Computed values

At the r²SCAN level, Pb₅Sn₃O₁₂ (No. 1) ((001) plane strained biaxially by +1%, remaining dimensions unchanged) (remark: doubtful) shows a static dielectric constant of 24.
At the r2SCAN+D3(BJ) level, MgBaB₂O₅ (No. 5) shows a static dielectric constant of 7.
According to r²SCAN, AlGaP₂ (No. 8) (cell parameters taken from GaAlAs₂) has a static dielectric constant of 11.
According to r²SCAN, rock salt strontium oxide (No. 225) has a static dielectric constant of 17. Measurements on it find a static permittivity of 13.3 (cubic).
According to r²SCAN, RhAgCdH₆ (No. 216) has a static dielectric constant of 34.
According to PBEsol, CdMgO₂ (No. 166) has a static dielectric constant of 16.
According to PBEsol, Ca₅TeSe₄ (No. 71) (at 0.5 GPa) has a static dielectric constant of 12.
At the PBEsol level, CaFe2O4-type strontium indate (ε_biax = +1.6% in the (001) plane) shows a static dielectric constant of 16. In the lab, unstrained SrIn2O4 (Pnma) shows a static permittivity of 11.2 (polycrystal, infrared reflectivity).
According to r2SCAN+D3(BJ)-ATM, Sn2HfGeN4 (Cm) has a static dielectric constant of 20.
At the r²SCAN level, AlIn₂Y₂N₅ (No. 166) (applied [0001]–[11-20] shear of +3%) shows a static dielectric constant of 38.
According to r²SCAN, Ba3Sc4O9 (R-3m) has a static dielectric constant of 26.
According to r2SCAN+D4, Ba2SeH2 (P-3m1) (at 8 GPa) has a static dielectric constant of 9.
At the r²SCAN level, GaScN₂ (No. 10) shows a static dielectric constant of 120.
At the PBEsol level, Al4S2Te3Se (P1) shows a static dielectric constant of 10.
At the r²SCAN level, LuRbS₂ (No. 194) (cell parameters taken from RbScS₂) shows a static dielectric constant of 10.
According to PBEsol, SnCuInS₃ (No. 11) (remark: doubtful) has a static dielectric constant of 41.